| formula | symmetry | experiment | theory | result |
|---|---|---|---|---|
| Sc4SnGeC2 | P-6m2, no. 187 | - | r²SCAN | states at Fermi level with spin-orbit coupling 0.22 per eV per atom |
| ThOSe | P4/nmm, no. 129 | - | r²SCAN | electron effective mass 0.51 electron masses |
| Zn2NiMn3O8 | C2/m, no. 12 | - | r²SCAN+U | quadrupole coupling size (Ni) 9.01 MHz; highest NQR line (Ni) 4.59 MHz |
| zeta-V2O5 | - | - | r²SCAN | electrons per atom (filled shells, V 3d) 2.9; band centre from the valence band top (filled shells, V 3d) -3.21 eV; electrons per atom (filled shells, O 2p) 4.7; band centre from the valence band top (filled shells, O 2p) -2.39 eV |
| AgVO3 | Cmcm, no. 63 | - | r²SCAN shifted to the HSE06 gap | refractive index at long wavelengths 2.09; electronic permittivity 4.36; refractive index at 589 nm 2.21; birefringence at long wavelengths 0.137; birefringence at 589 nm 0.119; onset of direct absorption at 1 per μm 2.82 eV |
| Ba6Au5Ge | Cmmm, no. 65 | - | r²SCAN | interband ε2 (0.5 eV) 37; interband ε2 (0.75 eV) 33; interband ε2 (1 eV) 38; interband ε2 (1.25 eV) 19; interband ε2 (1.5 eV) 13; interband ε2 (2 eV) 6.6 |
| γ-Na2UF6 | - | Na2UF6 (P3): volume 13.01 Å³/atom (diffraction) | r²SCAN+U | volume 13.9 Å³ per atom |
| In5Ga4Sn2 | C2/m | - | r²SCAN | states at the Fermi level per eV per atom of its element (In 5s) 0.12; states at the Fermi level per eV per atom of its element (In 5p) 0.29; states at the Fermi level per eV per atom of its element (Ga 4s) 0.094; states at the Fermi level per eV per atom of its element (Ga 4p) 0.24; states at the Fermi level per eV per atom of its element (Sn 5s) 0.078; states at the Fermi level per eV per atom of its element (Sn 5p) 0.37 |
| RuRh2Pd2 | P-3m1 | - | r²SCAN | resistivity times mean free path along worst axis 13.7 ×10⁻¹⁶ Ω m² |
| CrSb3(PO4)6 | R3, no. 146 | - | r²SCAN+U | bulk over shear modulus 1.41; longitudinal sound speed 6.16 km/s; transverse sound speed 3.72 km/s; mean sound speed 4.11 km/s; Debye temperature 521 K; minimum lattice thermal conductivity 1.4 W/(m K) |
| MnPd4PtP | P4/mmm | - | r²SCAN | bulk modulus 182 GPa |
| Ba6IrAg2Au | P21/c, no. 14 | - | r²SCAN | mean Bader charge (Ba) 1.04 e; mean Bader charge (Ir) -2.01 e; mean Bader charge (Ag) -1.40 e; mean Bader charge (Au) -1.42 e |